Calculated properties

Fe3Mn (space group Cmmm, no. 65); PBE (remark: doubtful: it includes the strain energy of another functional's geometry); ΔEf 0.08 eV per atom
Hf2VNbSi4 (space group Pmmm); PET-MAD-S 1.6 (machine-learned potential); ΔEf -0.31 eV per atom
B2 RuTa; PBE; ΔEf -0.27 eV per atom
Sn3Sb4 (space group P63/m, no. 176); SCAN (remark: doubtful: it includes the strain energy of another functional's geometry); ΔEf 0.24 eV per atom
PtSi (space group P63mc); PBE (remark: doubtful: it includes the strain energy of another functional's geometry); ΔEf -0.38 eV per atom [lab value: PtSi (Pnma): formation enthalpy -120 kJ/mol (298.15 K)]
Y2O3 (space group Pccn, no. 56); PBEsol; ΔEf -3.51 eV per atom [lab value: Y2O3 (C-type, Ia-3): formation enthalpy -1905 kJ/mol]
Zn2SeTe (space group P-6m2); PBE (remark: doubtful); ΔEf -0.25 eV per atom
VTa5C2N4 (space group Cm, no. 8); r²SCAN (remark: doubtful: it includes the strain energy of another functional's geometry); ΔEf -1.03 eV per atom